r2SCAN gives PtIrGe$_2$ [Pmn2$_1$] (external pressure of 9 GPa) a volume of 15.2 Å³ per atom. PBEsol predicts that CdNa$_2$Se$_2$ [Ibam] has a B$_0$ of 25 GPa. PW91 gives hcp Cu (+0.75% biaxial strain parallel to (10$\bar{1}$0)) a calculated VBM–CBM gap of 0.00 eV. Measurements on unstrained Cu (phase not stated) find a band gap of 0 eV (a metal, no gap). MACE-MPA-0 (machine-learned potential) gives Mg$_3$SSe$_2$ [I$\bar{4}$m2] a formation enthalpy of -1.31 eV per atom. revTPSS gives Cs2In2Br3Cl3 [Fmm2] a volume of 36.3 Å³ per atom. MS2 gives BiAg$_2$Li [Fm$\bar{3}$m] (keeping the LiAg$_2$Sb lattice) (remark: doubtful) an electronic density of states near the Fermi level (within about 0.2 eV) of 0.142 states/eV per atom. r2SCAN gives Rh a B$_0$ of 285 GPa. In the lab, it shows a bulk modulus of 270.4 GPa (300 K). r2SCAN gives Ga$_2$Y [P6/mmm] an electronic density of states near the Fermi level (within about 0.2 eV) of 0.358 states/eV per atom and an average Fermi velocity of 6.879 10⁵ m/s. revPBE gives LaO [Fm$\bar{3}$m] (keeping the CeO lattice) an electronic density of states near the Fermi level (within about 0.2 eV) of 0.372 states/eV per atom and an average Fermi velocity of 9.217 10⁵ m/s. SCAN gives L12 InPt$_3$ [Pm$\bar{3}$m] a volume of 15.7 Å³ per atom. When it is measured, the volume is 15.86 Å³/atom (diffraction). PBEsol gives a 2D sheet of CuSnO$_2$ (uniaxial ε = +1.6% along the shortest lattice translation) a mean NN distance of 2.002 Å, an out-of-plane distance between the outermost atoms of 1.509 Å, a minimum first-shell distance around O of 1.915 Å, a longest O bond length in the first coordination shell of 1.951 Å and a resulting in-plane strain in the transverse direction of -0.719 %. PBEsol predicts that K$_2$SbNbO$_6$ [P4/mmm] has a calculated lowest direct bandgap of 1.356 eV.